First-principles data

Task: estimate the DFT-PBEsol result for α-GeTe (space group R3m) (-2% uniaxial strain along [1-100]).
Answer: transverse speed of sound in a polycrystal 2.302 km/s and elastic Debye temperature 255.4 K
As measured, unstrained GeTe (R3m) has a transverse speed of sound of 1.74 km/s (polycrystal, 300 K, resonant ultrasound) and a Debye temperature of 166 K (calorimetric, from liquid-helium-range heat capacity).